Crystal & Space group & System & observed & Method & Remark & Result \\
\hline
HgInGaSe4 & Aem2 & at 0.5 GPa & - & PBEsol & - & longest distance from Se to its first shell of neighbours 2.678 Å; change in volume -1.395 % \\
Cd4Hg2SeS5 & P3m1 & +1.5% biaxial strain in the (11-20) plane & - & r2SCAN & - & volume 27 Å³ per atom \\
AuCoCuIn & F-43m, no. 216 & - & - & LDA & - & volume 14 Å³ per atom \\
Ba2FeNbO6 & P4/mmm, no. 123 & - & - & PBE & - & density of states within about 0.2 eV of the Fermi level 0.241 states/eV per atom; spin polarisation near the Fermi level -51.41 %; largest spin moment on one atom 3.551 μB \\
BHg4Mn8 & Fd-3m, no. 227 & - & - & PBE & - & lattice constant a 12.37 Å \\
NbS6W2 & P-3m1, no. 164 & at p = 3 GPa & - & r2SCAN+rVV10 & - & volume 17 Å³ per atom \\
ordered CoGe0.125Si0.875 & R3, no. 146 & [0001]–[1-100] shear strain: +5.4% & - & PBEsol & - & mean distance to the nearest neighbour 2.284 Å; shortest distance from Ge to its first shell of neighbours 2.317 Å; longest distance from Ge to its first shell of neighbours 2.783 Å \\
Al4AsPSb2 & I-4, no. 82 & - & - & PBE0 & - & theoretical smallest direct gap 2.493 eV \\
Ba5In4S7Te4 & Imm2, no. 44 & (001) biaxial strain, ε = -1% & unstrained Ba5In4S7Te4 (Imm2): band gap = 2.13 eV (optical absorption edge) & PBEsol & - & theoretical band gap 1.3 eV \\
ordered InP0.5As0.5 & Cm, no. 8 & - & - & PBE & - & volume 28 Å³ per atom \\
fluorite CaF2 & - & (001) biaxial strain, ε = -1.2% & unstrained CaF2 (Fm-3m): volume = 13.50 Å³/atom (100 K, diffraction) & PET-OMat-S+D3(BJ) (machine-learned potential) & - & volume 13 Å³ per atom \\
Li2TaNbO6 & R3 & +1.5% biaxial strain in the (0001) plane & - & PET-OMAD-S (machine-learned potential) & - & energy relative to the unstrained cell 4.805 meV/atom; mean in-plane stress, positive in tension 4.570 GPa \\
fluorite-type CoSi2 & - & uniaxial [110] strain of +3% & - & LDA & - & density of states within about 0.2 eV of the Fermi level 0.338 states/eV per atom; mean Fermi velocity 7.451 10⁵ m/s; energy relative to the unstrained cell 7.283 meV/atom; uniaxial stress, positive in tension 6.941 GPa \\
SbSe5Ta & I4mm, no. 107 & - & - & PBEsol & - & density 3.703 g/cm³; mean distance to the nearest neighbour 2.486 Å; lattice constant a 6.497 Å; lattice constant c 14.82 Å; mean distance from the Se site to its 2 nearest neighbours 2.625 Å \\
Co9Fe & Amm2, no. 38 & uniaxial [010] strain of -3% & - & PBE & - & lattice constant a 4.080 Å; lattice constant b 2.422 Å; lattice constant c 21.92 Å; density 8.991 g/cm³; mean distance to the nearest neighbour 2.422 Å; shortest distance from Fe to its first shell of neighbours 2.422 Å \\
F2Fe & P4_2/mnm, no. 136 & +2% strain along [110], no Poisson relaxation & F2Fe (amorphous): saturation moment per atom = 1.3 μB (film, approximate; saturated at high field, below 21 K, magnetization) & LDA & not the ground state & net moment 1.3 μB per atom \\